Computed values

* Ba3Sc2O5F2 [I4/mmm]: HSE06 theoretical E_g (direct) 5.71 eV
* GeMoO5 [P4/n]: r2SCAN theoretical E_g (direct) 3.08 eV
* YFeGe2O7 [C2/m]: r²SCAN+U theoretical E_g (direct) 3.08 eV
* Zn2Al2Se5 [P21]: HSE06 theoretical E_g (direct) 3.19 eV
* BeCN2 [I-4m2]: HSE06 theoretical E_g (direct) 5.53 eV
* Ba3Te2O7 [C2/c]: PBE0 theoretical E_g (direct) 4.28 eV, density 5.96 g/cm^3, signed distance to the hull of all other phases (positive above) 97 meV per atom
* Cu3TaS4 [I-42m]: HSE06 theoretical E_g (direct) 1.81 eV, theoretical E_g (with SOC) 1.58 eV, density 5.39 g/cm^3, signed distance to the hull of all other phases (positive above) 94 meV per atom; vs expt.: Cu3TaS4 (P-43m): optical gap 2.7 eV (at an unstated temperature, by optical absorption)
* Sb2TeSe2 [P21/c]: HSE06 theoretical E_g (direct) 1.33 eV, theoretical E_g (with SOC) 1.15 eV